Calculated properties

| Formula | Symmetry | Case | Functional | Remark | Highest-frequency Γ mode without LO–TO splitting [cm⁻¹] | experimental value |
|---|---|---|---|---|---|---|
| CaMnSe2O8 | C2/m, No. 12 | - | HSE | without LO-TO splitting | 976 | - |
| ordered NaIn0.5Ga0.5H2 | Amm2, No. 38 | +2.4% uniaxial deformation along [001], cell otherwise fixed | HSE | without LO-TO splitting | 1636 | - |
| ordered AlP0.4Sb0.6 | I-4m2, No. 119 | - | PET-MAD-S 1.6 (machine-learned potential) | without LO-TO splitting | 407 | - |
| Cd4SSe2Te | P-4m2 | at 4 GPa | Stillinger-Weber (force field) | without LO-TO splitting | 385 | - |
| zinc-blende BeS | - | (110) biaxial strain, ε = +1% | r²SCAN | without LO-TO splitting | 551 | - |
| hexagonal diamond Sn | - | (0001) biaxial strain, ε = -0.5% | r²SCAN | without LO-TO splitting | 194 | Sn (β-Sn, I41/amd): highest zone-centre phonon 126.6 cm⁻¹ (Γ5 mode, zero-pressure value of fit to pressure data, Raman spectroscopy) |
| AlSb | P63/mmc, No. 194 | (0001) biaxial strain, ε = +1% | DFT-LDA | without LO-TO splitting | 294 | unstrained AlSb (F-43m): highest zone-centre phonon 319 cm⁻¹ (infrared reststrahlen reflectivity) |
| Ba2CoGa | R3m | +1% uniaxial strain along [11-20], other dimensions held | PET-OMat-S (machine-learned potential) | without LO-TO splitting | 172 | - |
| Y2BiO2 | I4/mmm, No. 139 | - | GGA-PBEsol | without LO-TO splitting | 535 | - |
| YLu2F3Br6 | C2/m, No. 12 | -1% uniaxial deformation along [001] | r2SCAN+D3(BJ) | without LO-TO splitting | 523 | - |
| Mo3Ag2Cu3 | Amm2, No. 38 | - | PET-MAD-S 1.6 (machine-learned potential) | without LO-TO splitting | 287 | - |
| Hg5ZnS2Te4 | P3m1 | on the lattice of Cd5ZnS2Te4 | PET-OMAD-S (machine-learned potential) | without LO-TO splitting | 298 | - |